DFT results

Calculations on Bi2FeAlO6 [P4/mmm] with DFT-PBE yield a net magnetic moment of 0.2 μB per atom.

Calculations on HgCd7S6Se2 [Cm] with Stillinger-Weber (force field) (remark: without LO-TO splitting) yield a highest zone-center phonon frequency of 373 cm⁻¹.

With LDA+U, we obtain for Ba2SrZr3O9 [P4/mmm] a calculated smallest direct gap of 3.333 eV.

With DFT-PBE, we obtain for NbMo [Cmmm] (at 4 GPa) (remark: without LO-TO splitting) a highest zone-center phonon frequency of 251 cm⁻¹.

Calculations on 1T-hafnium disulfide [P-3m1] (applied [1-100]–[0001] shear of +1.12%) with GW (G0W0 from PBE) yield a calculated band gap of 1.8 eV. In the lab, unstrained HfS2 (1T octahedral layered, P-3m1) shows a band gap of 1.96 eV.

Calculations on Si3C2 [Imm2] with rev-vdW-DF2 yield a density of states within about 0.2 eV of the Fermi level of 0.137 states/eV per atom.

Calculations on BaAl2SnO6 [P4/mmm] with MACE-MPA-0 (machine-learned potential) (remark: without LO-TO splitting) yield a highest zone-center phonon frequency of 742 cm⁻¹.

With optB88-vdW, we obtain for tetragonal barium peroxide (ε_[100] = -1%, uniaxial) a hole mass (harmonic mean over directions) of 3.071 m_e, an energy relative to the unstrained cell of 0.563 meV/atom and a uniaxial stress, positive in tension of -1.028 GPa.

Calculations on NiCu2O4 [I41/a] with PET-OMAD-S (machine-learned potential) yield a volume of 9 Å³ per atom.

With DFT-r2SCAN, we obtain for hexagonal gallium nitride (+1.5% isotropic strain within the (0001) plane) an energy relative to the unstrained cell of 6.955 meV/atom and a mean in-plane stress, positive in tension of 6.522 GPa.

With SevenNet-0 (machine-learned potential), we obtain for Pb2SnHfO6 [P4mm] a lowest optical phonon at the zone centre (negative if imaginary) of -56.37 cm⁻¹.

Calculations on potassium aluminum molybdate [P-3m1] with PET-OMat-S (machine-learned potential) yield a volume of 17 Å³ per atom.

Calculations on TiSi2O6 [C222] (-1% uniaxial strain along [100]) with DFT-PBEsol yield an energy relative to the unstrained cell of 0.525 meV/atom and a uniaxial stress, positive in tension of -1.022 GPa.

With revPBE, we obtain for orthorhombic barium titanate a calculated band gap of 2.2 eV. In the lab, BaTiO3 (P4mm) shows a band gap of 3.23 eV.

Calculations on Ru4AsP [P4mm] with rev-vdW-DF2 yield a density of states within about 0.2 eV of the Fermi level of 1.127 states/eV per atom.

With PBE+D3(BJ), we obtain for alpha-vanadium pentoxide [Pmmn] a calculated band gap of 1.7 eV. When V2O5 (Pmmn) is measured, the optical gap is 2.2 eV (orthorhombic, single crystal, optical absorption edge).

Calculations on Sn3C2Ge [P3m1] (at 4 GPa) with rVV10 yield a volume of 20 Å³ per atom.

With PET-MAD-S 1.6 (machine-learned potential), we obtain for HfGe3Si2N8 [C2] a volume of 11 Å³ per atom.

With DFT-r2SCAN, we obtain for LiAsSe2 [Cc] (remark: doubtful: it includes the strain energy of another functional's geometry) an energy relative to the C2/m structure of -16.88 meV/atom.

With DFT-PBE, we obtain for Ba2ZnAsBi [Ima2] (ε_[100] = +1.6%, uniaxial) a longest distance from Bi to its first shell of neighbours of 2.916 Å and a mean transverse strain of -0.282 %.

Calculations on zinc-blende InP [F-43m] (+1.2% biaxial strain in the (001) plane) with GFN1-xTB (tight binding) yield a lowest optical phonon at the zone centre (negative if imaginary) of 326.5 cm⁻¹.

Calculations on Sn3GeS2Se6 [P-3m1] (+1.6% isotropic strain within the (0001) plane) with DFT (LDA) yield a volume of 23 Å³ per atom.

Calculations on LaCeH6 [R-3m] with DFT-r2SCAN yield a net magnetic moment of 0.1 μB per atom.

With MACE-MPA-0 (machine-learned potential), we obtain for Sc2GaAl3N6 [Cm] a formation energy of -1.2 eV per atom.

Calculations on HfMoNb2N4 [Pmm2] with PET-MAD-S 1.6 (machine-learned potential) (remark: without LO-TO splitting) yield a highest zone-center phonon frequency of 690 cm⁻¹.

With CHGNet 0.3.0 (machine-learned potential), we obtain for W3Mo4 [Fmmm] (+0.8% isotropic strain within the (001) plane) an energy relative to the unstrained cell of 1.579 meV/atom and a mean in-plane stress, positive in tension of 1.926 GPa.

Calculations on Pb2AsNbO6 [Pmm2] with DFT-HSE06 yield a calculated band gap of 0.4 eV.

Calculations on PbCd2SSe2 [P-3m1] (+3.6% equibiaxial strain in (0001), other strain components zero) with DFT-PBE yield a calculated smallest direct gap of 0.710 eV.

With DFT (LDA), we obtain for NbRu3O8 [Cmmm] a density of states within about 0.4 eV of the Fermi level of 0.547 states/eV per atom.

With DFT-PBE, we obtain for gold dioxide [Fd-3m] (remark: doubtful) a density of states within about 0.4 eV of the Fermi level of 0.888 states/eV per atom.

With GW (G0W0 from PBE), we obtain for Na2PtCl6 [Fm-3m] a calculated band gap of 3.8 eV.

With r²SCAN+D3(BJ), we obtain for Al4TeSeS2 [P3m1] (at 1.5 GPa) a change in volume of -4.468 %.